Computed values

| crystal | space group | case | functional | result | experiment |
|---|---|---|---|---|---|
| SnTe | No. 194 | optimized from the NiAs prototype | LDA | density of states within about 0.2 eV of the Fermi energy 0.208 states/eV per atom; average Fermi velocity 7.089 10⁵ m/s; E − E<sub>rocksalt</sub> 61.18 meV atom⁻¹; Voigt–Reuss–Hill shear modulus 21.24 GPa; VRH Young's modulus 55.13 GPa; VRH Poisson's ratio 0.298 | SnTe (Fm-3m): shear modulus 20.8 GPa (isotropic average of measured elastic constants), Young's modulus 51.2 GPa (ultrasonic pulse echo), Poisson's ratio 0.3 (ultrasonic pulse echo) |
| SnMgN<sub>2</sub> | No. 166 | - | PET-OMat-S+D3(BJ) (machine-learned potential) | softest optical mode frequency at q = 0 (negative if unstable) 198.5 cm^-1 | - |
| AsTaBr<sub>8</sub> | No. 10 | - | HSE06@PBE | calculated lowest direct bandgap 1.340 eV | - |
| SnNbSr<sub>2</sub>O<sub>6</sub> | No. 123 | - | PBEsol | density of states within about 0.2 eV of the Fermi energy 0.418 states/eV per atom | - |